Computed values

r2SCAN predicts that monoclinic CO₅Ti₄ (C2/m, monoclinic) has an atomic volume of 10.8 Å^3/atom.
r²SCAN+rVV10 predicts that Bi2AsS (R-3m) has an atomic volume of 25.8 Å^3/atom.
r²SCAN+rVV10 gives rhombohedral Ba₂Cs₂O₃ (R3̄m, rhombohedral) an atomic volume of 25.2 Å^3/atom.
r2SCAN gives tetragonal K₄O₁₀Ta₃ (I4/mmm, tetragonal) an atomic volume of 14.0 Å^3/atom.
PBEsol predicts that cubic CNb₃Ni₃ (Fd3̄m, cubic) has an atomic volume of 12.7 Å^3/atom.
r²SCAN+rVV10 predicts that β-BMn has an atomic volume of 8.3 Å^3/atom. Measurements on BMn (Pnma) find a volume of 8.58 Å³/atom (diffraction).
r2SCAN gives cubic FeTeTi (F4̄3m, cubic) an atomic volume of 16.6 Å^3/atom.
r2SCAN predicts that monoclinic O₂RbSb (C2/c, monoclinic) has an atomic volume of 21.1 Å^3/atom.
r2SCAN predicts that monoclinic Ge₂IrY₂ (C2/m, monoclinic) has an atomic volume of 20.7 Å^3/atom.
r²SCAN+rVV10 gives cubic BeHg₃Te₄ (P4̄3m, cubic) an atomic volume of 31.2 Å^3/atom.
rev-vdW-DF2 gives Ga2BiSb (I-42d) an atomic volume of 31.1 Å^3/atom.
r2SCAN predicts that tetragonal As₂Ni₄Zr (P4₂/mnm, tetragonal) has an atomic volume of 13.2 Å^3/atom.
r²SCAN+rVV10 predicts that trigonal Bi₂CaMg₂ (P3̄m1, trigonal) has an atomic volume of 29.6 Å^3/atom. Measurements on it find a volume of 29.76 Å³/atom (diffraction).
r²SCAN+U predicts that monoclinic O₉TiV₃ (Cc, monoclinic) has an atomic volume of 15.4 Å^3/atom.
HSE06+D3 predicts that kesterite-type Cu₂S₄SnZn has an atomic volume of 19.4 Å^3/atom. As measured, Cu2S4SnZn (I-4) has a volume of 20.02 Å³/atom (293 K, diffraction).
r2SCAN predicts that monoclinic AlCoSi (P2₁/m, monoclinic) has an atomic volume of 13.4 Å^3/atom.
r2SCAN gives Sc5Zr3N8 (R-3m) an atomic volume of 11.6 Å^3/atom.
r²SCAN+rVV10 gives KNaCl2 (R-3m) an atomic volume of 25.7 Å^3/atom.
r2SCAN gives PrCo2B2 (I4/mmm) an atomic volume of 12.9 Å^3/atom.
r2SCAN gives Mn3Al2Ge (Pmmm) an atomic volume of 14.0 Å^3/atom.
r2SCAN gives rhombohedral AgAsO₃ (R3̄, rhombohedral) an atomic volume of 11.9 Å^3/atom. As measured, AgAsO3 (Pca21) has a volume of 13.57 Å³/atom (diffraction).
r2SCAN gives orthorhombic B₂CeOs₂ (Fddd, orthorhombic) an atomic volume of 14.9 Å^3/atom.
r2SCAN gives tetragonal CoFe₄Si (P4/mmm, tetragonal) an atomic volume of 11.2 Å^3/atom.
r²SCAN+rVV10 predicts that triclinic Ba₃Nb₂O₁₈P₄ (P1̄, triclinic) has an atomic volume of 14.8 Å^3/atom.
r²SCAN+rVV10 predicts that cubic Bi₃In₄P (P4̄3m, cubic) has an atomic volume of 34.3 Å^3/atom.
r2SCAN predicts that O3-NaO₂Sc (R3̄m, rhombohedral) has an atomic volume of 11.6 Å^3/atom. Experimentally, it has a volume of 11.77 Å³/atom (diffraction).
r2SCAN gives perovskite KO₃U an atomic volume of 15.9 Å^3/atom.
HSE06+D3 predicts that GaAlTeS2 (Cmc21) has an atomic volume of 21.6 Å^3/atom.
r2SCAN predicts that tetragonal Ga₅Mn₂Sc (P4/mmm, tetragonal) has an atomic volume of 15.7 Å^3/atom.
r2SCAN gives monoclinic AlO₄P (P2₁, monoclinic) an atomic volume of 15.3 Å^3/atom. Experimentally, AlO4P (P3221) has a volume of 12.88 Å³/atom (298 K, diffraction).
r2SCAN predicts that monoclinic NTi₄Zr (C2/c, monoclinic) has an atomic volume of 16.0 Å^3/atom.
r²SCAN+rVV10 predicts that monoclinic InSb₃Se₆ (P2₁/m, monoclinic) has an atomic volume of 27.6 Å^3/atom.